First-principles data

PBE run on Cs2ZrF4Br2 [P4/mmm], -1% uniaxial strain along [001] finished: unit-cell parameter a = 4.520 angstrom, density = 3.947 g/cm3, mean NN distance = 2.630 angstrom, distance from zirconium to the closest atom in its first coordination shell = 1.981 angstrom, maximum first-shell bond length around zirconium = 1.981 angstrom, mean transverse strain ε_trans = 0.035 %
LDA run on CdHgSe2 [P-4m2], -3% biaxial strain in the (001) plane (remark: without LO-TO splitting) finished: highest phonon wavenumber at q = 0 (without LO–TO splitting) = 195 cm-1
PBEsol run on Mg3ZnSe4 [R-3m], +4.5% shear strain between [0001] and [1-100] finished: calculated band gap = 0.8 eV
SevenNet-l3i5 (machine-learned potential) run on Sr2AsF [P4/mmm] finished: frequency of the lowest Γ-point optical mode (negative values denote imaginary frequencies) = 37.19 cm-1
LDA run on Ba2NI [R-3m] finished: conduction-band effective mass = 0.52 m₀
rVV10 run on fluorite-type SiO2 [Fm-3m] finished: volume = 8 Å^3/atom [expt.: SiO2 (P3121): volume 12.58 Å³/atom (diffraction)]
r2SCAN run on Fe4TeSO12 [Cmmm] finished: magnetization M = 0.8 μB per atom
LDA+U run on Cd2SnMgO4 [P4mm] finished: volume = 14 Å^3/atom
PBE+D3(BJ) run on trigonal Se [P3121], -1% uniaxial strain along [11-20] (remark: doubtful: it relaxed to a cell whose proportions differ from the given one's by over 8%) finished: calculated E_g^dir = 0.457 eV [expt.: unstrained Se (P3221): smallest direct gap 1.95 eV (at an unstated temperature)]
HSE06@PBE run on WMoTe4, 2D sheet finished: electron affinity = 3.2 eV
r2SCAN run on PtO2 [Fm-3m] finished: average v_F = 5.040 10⁵ m/s, energy relative to the rutile phase = 479.6 meV/atom
GFN1-xTB (tight binding) run on B2NP [P3m1], -0.5% uniaxial strain along [1-100] finished: strain-induced change in total energy = 0.292 meV/atom, uniaxial stress (tension positive) = -2.102 GPa
PBEsol run on Li2Sb2O3Te3 [R3], -3% uniaxial strain along [0001] finished: unit-cell parameter a = 5.665 angstrom, lattice parameter c = 21.89 angstrom, density = 5.634 g/cm3, mean NN distance = 2.336 angstrom, distance from tellurium to the closest atom in its first coordination shell = 2.902 angstrom, maximum first-shell bond length around tellurium = 3.317 angstrom
HSE06@PBE run on Ba2ZrPbO6 [Fm-3m] finished: calculated band gap = 4.1 eV
PBE0@PBE run on TaNbO5 [I4mm] finished: calculated band gap = 3.8 eV
PBE run on CsPbCl2Br [P4/mmm], -3% uniaxial strain along [100], other dimensions held (remark: without LO-TO splitting) finished: highest phonon wavenumber at q = 0 (without LO–TO splitting) = 153 cm-1